DFT results

When Pb₄CdS₃Se₂ (I4mm, No. 107) (+2.25% equibiaxial strain in (110), other strain components zero) is calculated with MACE-MPA-0 (machine-learned potential), the lowest optical phonon frequency at Γ (imaginary shown as negative) is -65.47 1/cm. When VCo (Pm3̄m, No. 221) is calculated with PET-OMat-S (machine-learned potential) (remark: without LO-TO splitting), the highest-frequency Γ mode without LO–TO splitting is 220 1/cm. We ran PBEsol on MgPbSn2Te4 (P2/m) and found that its arithmetic mean of the Voigt and Reuss shear moduli is 25.60 GPa, its E_VRH is 64.96 GPa, its Poisson's ratio (Voigt–Reuss–Hill average) is 0.269, its speed of sound (longitudinal, polycrystalline) is 3.487 km s⁻¹, its v_t (polycrystal) is 1.960 km s⁻¹ and its Debye temperature from elastic constants is 207.8 K. We ran PBEsol on AgCu₂Ga (P6̄m2, No. 187) and found that its volume is 13.7 Å3/atom. We ran WC on AgPd₂Sn (P4mm, No. 99) (remark: doubtful) and found that its mean Fermi speed is 5.551 10⁵ m/s. We ran PBEsol on MgZn₂SbAs (C2/m, No. 12) and found that its volume is 20.9 Å3/atom. Measurements on unstrained MoIr3 (P63/mmc) find a volume of 14.29 Å³/atom (diffraction). We ran r2SCAN on MoIr3 (P63/mmc) (+1.5% biaxial strain in the (0001) plane) and found that its volume is 14.7 Å3/atom. We ran HSE06 on Ti₂GaN (R3̄m, No. 166) (under 5 GPa) (remark: without LO-TO splitting) and found that its highest-frequency Γ mode without LO–TO splitting is 636 1/cm.